First-principles data

With HSE06, we obtain for Cd4Mg2STe5 in P3m1 a volume per atom of 33 Å^3/atom.
Calculations on Ta₄Al₂CN in P3̄m1, trigonal with HSE06 yield a computed energy gap of 0.0 eV.
Calculations on Ta2Se in P4/nmm with HSE06+D3(BJ) yield a volume per atom of 17 Å^3/atom. In experiments on it, the volume is 18.67 Å³/atom (diffraction).
With rVV10, we obtain for HfSnTiSe₆ in Cm, monoclinic an E_f of -0.8 eV/atom.
Calculations on YMgLa₂ in Fm3̄m, cubic with BLYP yield an electronic density of states near the Fermi level (within about 0.2 eV) of 1.482 states/eV per atom, a mean carrier speed at the Fermi energy of 2.735 10⁵ m/s, a c11 of 31.61 GPa, a c12 of 31.84 GPa and a c44 of 28.34 GPa.
With MACE-MPA-0 (machine-learned potential), we obtain for ZrCo₂Sb₂ in I4/mmm, tetragonal (remark: doubtful: it relaxed to a cell whose proportions differ from the given one's by over 8%) a G_Hill of 35.78 GPa, an E_VRH of 98.62 GPa, a c11 of 159.0 GPa, a c12 of 120.1 GPa, a c13 of 116.8 GPa and a c33 of 193.2 GPa.
Calculations on ordered Rb₀.₅K₁.₅Po in P4̄m2, tetragonal with r2SCAN+D3(BJ)-ATM yield an orientationally averaged electronic relative permittivity ε_r,∞ of 3.571 and a directionally averaged long-wavelength refractive index of 1.890.
With vdW-DF-cx, we obtain for Ba₄SbTe₂I in I4/mmm, tetragonal (on the lattice of Ba4SbTe2Br) a computed energy gap of 0.8 eV.
With r2SCAN, we obtain for Ta₂AlC MAX phase an electronic density of states near the Fermi level (within about 0.2 eV) of 0.310 states/eV per atom.
With r2SCAN+D4, we obtain for CuC₂N₂O₂ in P1̄, triclinic (remark: not the ground state; doubtful: it includes the strain energy of another functional's geometry) an E_f of -0.3 eV/atom.
With BLYP, we obtain for MoCu₂Ni in P4/mmm, tetragonal (remark: doubtful: it includes the strain energy of another functional's geometry) an E_f of 0.4 eV/atom.
With vdW-DF2, we obtain for stannite Ag₂ZnSiS₄ an elastic-constant Debye temperature T_D of 255.1 K.
Calculations on HfTiCN in R3m with r2SCAN yield a volume per atom of 11 Å^3/atom.
Calculations on LaHfNi₂Ge₂ in P3̄m1, trigonal (on the lattice of LaTiNi2Ge2) with LDA yield a computed energy gap of 0.0 eV.
With PBEsol, we obtain for Sr2SnSe3 in P-3m1 an electron effective mass m* of 0.23 mₑ.
Calculations on ordered In₀.₅Ga₀.₅S in Pmn2₁, orthorhombic with HSE06 yield a computed E_g (direct) of 2.837 eV.
Calculations on ordered Sr₀.₂₅Ca₀.₇₅Se in Pm3̄m, cubic with PET-OMAD-S (machine-learned potential) yield a volume per atom of 26 Å^3/atom.
Calculations on BSeCl in Amm2, orthorhombic with r2SCAN+D3(BJ) yield a volume per atom of 24 Å^3/atom.
With DD-RSH-CAM, we obtain for Ba₂CdTeO₆ in R3̄, rhombohedral (+3.6% biaxial strain in the (0001) plane) a computed energy gap of 3.9 eV. In the lab, unstrained Ba2CdTeO6 (I4/m) shows a band gap of 3.3 eV (powder, diffuse reflectance).
With MS-B86bl, we obtain for V₃Cu in Cmmm, orthorhombic (at 10 GPa) a computed energy gap of 0.0 eV.
With r2SCAN+D3(BJ), we obtain for ordered Cd₀.₂₅Mg₀.₇₅S₀.₇₅Se₀.₂₅ in Pmm2, orthorhombic a volume per atom of 24 Å^3/atom.
Calculations on YAl₂ in P6/mmm, hexagonal (-2% biaxial strain in the (0001) plane) with r2SCAN yield a lowest ω_opt(Γ) (< 0 if imaginary) of 157.7 cm^-1.
Calculations on Y2CN2O2 in P-3m1 (-3% biaxial strain in the (0001) plane) with r2SCAN yield an ε_⊥ (normal to the (0001) plane) of 2.247 %.
Calculations on ordered Ga₀.₅Al₀.₅P in P4̄m2, tetragonal (-1.6% biaxial strain in the (110) plane) with GFN1-xTB (tight binding) yield a volume per atom of 22 Å^3/atom.
Calculations on ordered In₀.₆Ga₀.₂Al₀.₂As in R3m, rhombohedral with PBEsol (remark: without LO-TO splitting) yield a highest phonon wavenumber at q = 0 (without LO–TO splitting) of 355 cm^-1.
Calculations on ordered CdS₀.₂₅Te₀.₇₅ in P3m1, trigonal with r2SCAN yield a volume per atom of 33 Å^3/atom.
Calculations on PtCdAgZn in P4mm, tetragonal with PET-MAD-S 1.6 (machine-learned potential) yield an incompressibility of 95 GPa.
With r2SCAN, we obtain for Sr6SnPbNF in F-43m a volume per atom of 29 Å^3/atom.
With PBEsol+D3(BJ), we obtain for Na5BrI4 in I4/mmm a volume per atom of 30 Å^3/atom.
Calculations on ordered Al₀.₅Ga₀.₅S in Cm, monoclinic with r2SCAN+D3(BJ) yield a hole effective mass (harmonic mean over directions) of 1.344 mₑ.
With PET-OMAD-S (machine-learned potential), we obtain for ZrPtIn in F4̄3m, cubic an incompressibility of 125 GPa.
With HSE06, we obtain for ordered AlP₀.₆Sb₀.₄ in R3m, rhombohedral (-4.5% biaxial strain in the (10-10) plane) (remark: doubtful: the gap is so narrow that the bands may be crossed or inverted) a computed energy gap of 0.1 eV.